DFT results

crystal; symmetry; system; observed; theory; remark; result
Ga3P2As; #156; -; -; PBEsol on HSE06 bands + spin-orbit coupling; -; "hole mobility at 300 K (mean over directions) 438.1 cm²/(V s); hole mobility at 300 K (in the basal plane) 598.9 cm²/(V s); hole mobility at 300 K (along c) 116.5 cm²/(V s)"
ZrSiC2; #156; -; -; PBEsol on HSE06 bands + spin-orbit coupling; -; "hole mobility at 300 K (mean over directions) 120.1 cm²/(V s); hole mobility at 300 K (in the basal plane) 177.4 cm²/(V s)"
LiYRhAs; #216; -; -; PBEsol on HSE06 bands + spin-orbit coupling; -; hole mobility at 300 K (mean over directions) 170.7 cm²/(V s)
MgSnN2; #122; ε_[100] = +1%, uniaxial; -; PBEsol on HSE06 bands + spin-orbit coupling; doubtful; "hole mobility at 300 K (mean over directions) 32.01 cm²/(V s); hole mobility at 300 K (along the stress) 29.54 cm²/(V s); hole mobility at 300 K (across the stress, on average) 33.25 cm²/(V s)"
half-Heusler TiPtGe; F-43m; -1% uniaxial strain along [111]; -; PBEsol on HSE06 bands + spin-orbit coupling; -; "hole mobility at 300 K (mean over directions) 104.3 cm²/(V s); hole mobility at 300 K (along the stress) 169.4 cm²/(V s); hole mobility at 300 K (across the stress, on average) 71.71 cm²/(V s)"
half-Heusler TaRhSn; -; under biaxial strain of +1.5% in the (001) plane; -; PBEsol on HSE06 bands + spin-orbit coupling; -; "hole mobility at 300 K (mean over directions) 70.56 cm²/(V s); hole mobility at 300 K (in the strained plane, on average) 63.36 cm²/(V s); hole mobility at 300 K (normal to the strained plane) 84.95 cm²/(V s)"
half-Heusler TiIrAs; -; under biaxial strain of -1% in the (001) plane; -; PBEsol on HSE06 bands + spin-orbit coupling; -; "hole mobility at 300 K (mean over directions) 180.5 cm²/(V s); hole mobility at 300 K (in the strained plane, on average) 185.8 cm²/(V s); hole mobility at 300 K (normal to the strained plane) 169.8 cm²/(V s)"
BSe; #166; at p = 1 GPa; -; PBEsol on HSE06 bands + spin-orbit coupling; doubtful; "hole mobility at 300 K (mean over directions) 433.5 cm²/(V s); hole mobility at 300 K (along c) 745.5 cm²/(V s)"
wurtzite BeS; P63mc; +0.75% biaxial strain in the (11-20) plane; -; PBEsol on HSE06 bands + spin-orbit coupling; -; "hole mobility at 300 K (mean over directions) 177.0 cm²/(V s); hole mobility at 300 K (in the strained plane, on average) 109.6 cm²/(V s); hole mobility at 300 K (normal to the strained plane) 311.9 cm²/(V s)"
chalcopyrite-type ZnSiP2; -; under biaxial strain of +1.5% in the (001) plane; unstrained ZnSiP2 (I-42d): hole mobility 25 cm²/(V s) (295 K); PBEsol on HSE06 bands + spin-orbit coupling; doubtful; "hole mobility at 300 K (mean over directions) 565.5 cm²/(V s); hole mobility at 300 K (normal to the strained plane) 738.8 cm²/(V s)"
tetragonal PbTiO3; #99; ε_[110] = -0.75%, uniaxial; -; PBEsol on HSE06 bands + spin-orbit coupling; -; "hole mobility at 300 K (mean over directions) 59.40 cm²/(V s); hole mobility at 300 K (along the stress) 73.63 cm²/(V s); hole mobility at 300 K (across the stress, on average) 52.28 cm²/(V s)"
InN; #216; ε_[111] = -2.4%, uniaxial; unstrained InN (wurtzite, P63mc): hole mobility 30 cm²/(V s) (300 K); PBEsol on HSE06 bands + spin-orbit coupling; doubtful; "hole mobility at 300 K (mean over directions) 199.6 cm²/(V s); hole mobility at 300 K (along the stress) 456.8 cm²/(V s); hole mobility at 300 K (across the stress, on average) 71.07 cm²/(V s)"
Li3TeH; Pm-3m; -; -; PBEsol on HSE06 bands + spin-orbit coupling; -; hole mobility at 300 K (mean over directions) 77.77 cm²/(V s)
wurtzite Si0.5Ge0.5; #186; at p = 3 GPa; -; PBEsol on HSE06 bands + spin-orbit coupling; doubtful: the k-mesh, or the interpolation on it, may be too coarse; "hole mobility at 300 K (mean over directions) 6073 cm²/(V s); hole mobility at 300 K (in the basal plane) 7806 cm²/(V s); hole mobility at 300 K (along c) 2607 cm²/(V s)"
TaN; #109; under biaxial strain of +2.4% in the (001) plane; -; PBEsol on HSE06 bands + spin-orbit coupling; -; "hole mobility at 300 K (mean over directions) 3307 cm²/(V s); hole mobility at 300 K (in the strained plane, on average) 4023 cm²/(V s); hole mobility at 300 K (normal to the strained plane) 1875 cm²/(V s)"
GeSi7; P3m1; -0.5% biaxial strain in the (10-10) plane; -; PBEsol on HSE06 bands + spin-orbit coupling; doubtful; "hole mobility at 300 K (mean over directions) 2660 cm²/(V s); hole mobility at 300 K (in the strained plane, on average) 3144 cm²/(V s); hole mobility at 300 K (normal to the strained plane) 1691 cm²/(V s)"